Computed values

According to r²SCAN, B1 AlN has a volume per atom of 8.2 Å³ per atom. Experiment gives AlN (P63mc) a volume of 10.43 Å³/atom (diffraction).
At the r²SCAN level, TiRuFeAl (I-4m2) shows a volume per atom of 13.2 Å³ per atom.
According to SevenNet-l3i5 (machine-learned potential), RbAuSeS (Pmc21) has a volume per atom of 29.0 Å³ per atom.
At the LDA level, CuSTl (P4/nmm, no. 129) shows a volume per atom of 19.1 Å³ per atom.